Computed values

Compound & Symmetry & Case & Method & Result & expt. \\
\hline
MoTi$_4$HfN$_6$ & C2/m & neutral O interstitial defect, 36-atom supercell & DFT-PBEsol & N(E) within ~0.4 eV of E$_F$ 0.371 states/eV per atom & - \\
(11$\bar{2}$0) Zn$_2$IrSr surface & R$\bar{3}$m & 10.7-Å-thick slab & DFT-r2SCAN & surface formation energy 1.2 J/m^2 & - \\
(10$\bar{1}$0) FeMg$_2$BaH$_8$ surface & P$\bar{3}$m1 & 11.7-Å-thick slab & DFT-HSE06 & calculated smallest direct gap 3.677 eV & - \\
Ni$_2$Ba$_6$S$_3$O$_5$ & C2 & - & DFT-r2SCAN & magnetic moment 0.2 Bohr magnetons per atom & - \\
Ni$_4$Pd$_4$Co & I4/mmm & - & DFT-r2SCAN & V/N 13 Å³ per atom & - \\
(110) L21 InAu$_2$Y surface & - & 9.7-Å-thick slab & DFT-HSE06 & calculated bandgap 0.0 eV & - \\
CoPd7 & C2/m & Ru substituting for Co, 1 in 4 & DFT-HSE06 & N(E) within ~0.4 eV of E$_F$ 0.495 states/eV per atom; spin polarization near the Fermi level -55.77 %; total spin moment per cell 20.47 Bohr magnetons; max. atomic spin moment m$_s$ 2.742 Bohr magnetons & - \\
Al$_6$Ni$_5$Pt & P4/mmm & - & vdW-DF-cx & N(E) within ~0.4 eV of E$_F$ 0.411 states/eV per atom & - \\
CuBaO$_2$ & P3$_1$21 & - & MACE-MPA-0 (machine-learned potential) & Voigt–Reuss–Hill shear modulus 31.75 GPa; VRH Young's modulus 83.49 GPa; elastic stiffness constant C$_{11}$ 114.6 GPa; elastic stiffness constant C$_{12}$ 53.36 GPa; elastic stiffness constant C$_{13}$ 54.81 GPa; elastic stiffness constant C$_{33}$ 120.9 GPa & - \\
ZrPbK$_2$Te$_4$ & P2/m & Ti-for-Zr substitution, 1/4 substitution & DFT-PBEsol & energy of substitution 1.0 eV & - \\
Zn$_5$Ag$_4$ & I4/mmm & - & PET-OMat-S (machine-learned potential) & minimum optical phonon frequency ω$_{min}$ at the Γ point (imaginary modes negative) 72.73 cm^-1 & - \\
La3In2Ga & P-3m1 & (10-10) surface, 18.8 Å film & DFT-r2SCAN & work function φ 3.0 eV & - \\
BaS & F$\bar{4}$3m & - & AM05 & K$_0$ 30 GPa & BaS (Fm-3m): bulk modulus 55.1 GPa (high-pressure X-ray diffraction) \\
Al$_2$Fe$_2$La$_2$C & C2/m & K-for-La substitution, 1/8 substitution & AM05 & N(E) within ~0.4 eV of E$_F$ 0.789 states/eV per atom & - \\
Sn$_3$NiSr & I4mm & Zr-for-Sr substitution, 1/5 substitution & vdW-DF3-opt2 & N(E) within ~0.4 eV of E$_F$ 0.433 states/eV per atom & - \\
BiInO$_2$ & R$\bar{3}$m & - & r2SCAN+D3(BJ)-ATM & V/N 17 Å³ per atom & - \\